Computed values

corundum (alumina), neutral O vacancy defect (Vac_{O}), 40-atom cell, Al-rich by DFT (PBE) => E_form 1.74 eV
ordered PdGe0.5Si0.5(1 0 0) (space group Pmn2_1), 6.9 Å film by DFT (PBE) => avg. NN distance r_NN 2.432 Å, z_max − z_min of the slab's atomic positions 5.174 Å, shortest interatomic contact 2.367 Å
indium gallium antimonide InGa2Sb3 (space group Cm) by SevenNet-0 (machine-learned potential) (remark: without LO-TO splitting) => highest-frequency Γ mode without LO–TO splitting 176 cm^-1
intermetallic BaHfAl4 (space group F-43m), Ti replacing Hf (Ti_{Hf}), 1 in 4 by DFT (PBE) => length of lattice vector a 7.988 Å, ⟨d⟩ from the doped site to its 16 NNs 3.358 Å, ΔV/V (per-atom volumes) 0.087 %
Hf2GeN4 (space group Imma) by DFT (PBE) => enthalpy of formation -0.86 eV atom⁻¹
3C-germanium carbide by DFT (PBEsol) => cell volume per atom 11.9 A^3/atom
ordered GeS0.5Se0.5 (space group P2_1/m), sheet, 1 layer by WC => electron affinity χ 3.45 eV
yttrium scandium nitride YScN2 (space group C2/m), (0 1 0) facet, 6.6 Å film by DFT (PBEsol) => ionization potential (IP) 3.06 eV
ordered Hf0.5Zr0.5O2(0 0 1) (space group P2_1/c), 5.4 Å film by DFT (PBEsol) => ionization potential (IP) 6.76 eV
SrTiO3 (space group Amm2) by rev-vdW-DF2 => theoretical maximum gap around the Fermi energy 1.931 eV, theoretical occupied-unoccupied gap 1.931 eV [measured: SrTiO3 (perovskite, Pm-3m): band gap = 3.3 eV]
α-beryllium oxide(10-10), 18.7 Å film by DFT (PBEsol) => avg. NN distance r_NN 1.616 Å, z_max − z_min of the slab's atomic positions 17.05 Å, shortest interatomic contact 1.502 Å
V2MnFe (space group P4/mmm) by DFT (PBEsol) => electronic density of states near the Fermi level (within about 0.2 eV) 0.953 states/eV per atom, mean Fermi velocity ⟨v_F⟩ 2.533 10⁵ m/s, spin polarisation in the vicinity of the Fermi level 42.11 %, largest on-site spin moment 0.684 Bohr magnetons